crystal, symmetry, system, method, volume [Å³/atom], expt.
laihunite (Fe3Si2O8), -, -, r2SCAN, 10.9, -
AlCuSeS, "Cc, monoclinic", -, r2SCAN, 19.9, -
Cu9NaGe4, "I4/mcm, tetragonal", -, r2SCAN, 14.1, -
LaBaTe4, "Pmma, orthorhombic", -, r2SCAN, 34.7, -
AgAsTeO6, P312, -, r2SCAN, 12.9, -
Cd24Hg7MgSe32, "P-43m, cubic", -, r2SCAN+rVV10, 28.4, -
Al2Ag3Rb, "P6/mmm, hexagonal", -, r2SCAN, 21.9, -
TaScGe, "P4/nmm, tetragonal", without spin polarization, r2SCAN, 18.9, -
BaLa3Sc4O12H, "Pm, monoclinic", -, HSE06, 13.0, -
Al5Ge, "Cmmm, orthorhombic", -, PBEsol, 16.5, -
Zn3Mo3C, "Fd-3m, cubic", -, r2SCAN, 12.9, -
Cu2CeSi, "Cmcm, orthorhombic", -, r2SCAN, 17.9, -
monoclinic strontium zinc tungstate, -, -, HSE06, 12.5, volume 12.52 Å³/atom (diffraction)
NbCu2NaS4, "Pc, monoclinic", without spin polarization, r2SCAN, 23.6, "NbCu2NaS4 (Ama2): volume 23.76 Å³/atom (293 K, diffraction)"
L12 hafnium trialuminide, -, -, r2SCAN, 16.7, -
Fe2Ba3O6, "P21/c, monoclinic", -, r2SCAN, 18.8, -